{"compound": "ScInTe3", "space_group": "Cmc2_1", "method": "MPB, on r²SCAN with the gap of HSE06", "remark": "the shortest wavelength that was tried", "shortest wavelength with anomalous dispersion in a waveguide [nm]": 1064}
{"compound": "K2PdAs2", "space_group": "Cmcm", "method": "r2SCAN", "net spin moment [μB per atom]": 0.00}
{"compound": "Y2N", "space_group": "R-3m", "method": "r2SCAN", "relative spread of the superconducting gap over the Fermi surface (r2SCAN, with any SOC correction) [%]": 56, "defect-free London length λL calculated with r2SCAN, including the spin-orbit correction if any [nm]": 70, "r2SCAN superconducting coherence length in the clean limit, including any spin-orbit correction [nm]": 285, "r2SCAN λ⟨ω²⟩ with spin-orbit correction where applied [meV²]": 373, "logarithmic average phonon frequency ω_log in r2SCAN, including any spin-orbit correction [meV]": 22.6}
{"compound": "Pm6HgSe4", "space_group": "Cmcm", "method": "r²SCAN+rVV10", "cell volume per atom [Å³/atom]": 27.6}
{"compound": "Y4Te7", "space_group": "P-42m", "method": "r2SCAN", "net spin moment [μB per atom]": 0.00}
{"compound": "Ca2AlCrO5", "space_group": "Ima2", "method": "r²SCAN+U", "G-modulus [GPa]": 83, "modulus of elasticity [GPa]": 210}
{"compound": "CuTaO3", "space_group": "C2/m", "method": "r²SCAN+U", "computed smallest valence-to-conduction band separation at the same k-point [eV]": 2.35, "lab value": "CuTaO3 (R-3c): band gap 2.23 eV (powder, diffuse reflectance)"}
{"compound": "Pt2Se3", "space_group": "Pmmn", "method": "HSE06 with spin-orbit coupling", "bandgap calculated using HSE06 with SOC [eV]": 0.00, "E_inv (HSE06, negative for inverted bands) [eV]": 0.70, "HSE06 topological band gap [eV]": 0.00}
{"compound": "Ta3W2Os", "space_group": "Cmmm", "method": "Ziman's formula (on r²SCAN's electron-phonon coupling, with PBEsol's spin-orbit correction)", "r2SCAN phonon-limited temperature coefficient of resistivity α at 300 K with any correction for spin-orbit coupling [% per K]": 0.364}
{"compound": "Mn2Fe3Al4", "space_group": "P-3m1", "method": "r²SCAN, harmonic", "lowest zone-centre optical mode frequency calculated with r2SCAN (negative if imaginary) [1/cm]": 81, "max. phonon frequency at q = 0 (r2SCAN, without NAC) [1/cm]": 378, "r2SCAN frequency of the softest cell-doubling mode (imaginary shown as negative) [1/cm]": -21, "r2SCAN most negative phonon frequency (0 if no imaginary modes) [1/cm]": -21, "maximum phonon frequency (r2SCAN) [1/cm]": 395}
{"compound": "Ag2HgSiTeS3", "space_group": "Cm", "method": "r²SCAN+rVV10", "remark": "with spin-orbit coupling", "energy above the convex hull of competing phases [meV atom⁻¹]": 72}
{"compound": "bixbyite In2O3", "method": "r²SCAN, of the electrons alone, at long wavelengths", "optical anisotropy Δn": 0.000, "refraction index": 2.079, "lab value": "refractive index 2.093 (cubic, at 589 nm)"}